DFT results

* O<sub>2</sub>SbTi [Cmc2<sub>1</sub>]: r²SCAN+U volume 15.3 Å³/atom
* CCuNbO<sub>5</sub> [P-1], without spin polarization: r²SCAN+rVV10 volume 13.9 Å³/atom
* ScRu<sub>3</sub>Au intermetallic [Pbcm]: r2SCAN volume 15.6 Å³/atom
* copper hafnium oxide Cu<sub>2</sub>Hf<sub>2</sub>O<sub>5</sub> [C2/c]: r2SCAN volume 13.4 Å³/atom
* W7Al [P4/mmm]: r2SCAN volume 15.7 Å³/atom
* niobium molybdenum arsenide Nb<sub>4</sub>MoAs<sub>4</sub> [I4/m]: PBEsol volume 17.9 Å³/atom
* MgPNS2 [Pna21]: r²SCAN+rVV10 volume 18.1 Å³/atom
* strontium nickel carbide SrNiC [C2/m]: r2SCAN volume 18.4 Å³/atom
* zirconium iron germanide ZrFe<sub>5</sub>Ge [Pmn2<sub>1</sub>]: r2SCAN volume 14.0 Å³/atom
* chromium tin fluoride CrSnF<sub>7</sub> [P4/mbm]: r²SCAN+U+rVV10 volume 12.4 Å³/atom
* O<sub>3</sub>Te [C2]: r2SCAN volume 12.9 Å³/atom; vs lab value: O3Te (R-3c): volume 11.35 Å³/atom (diffraction)
* Br<sub>6</sub>CaCl<sub>6</sub>Cr<sub>3</sub>CsRb<sub>3</sub> [P4mm]: r²SCAN+rVV10 volume 28.1 Å³/atom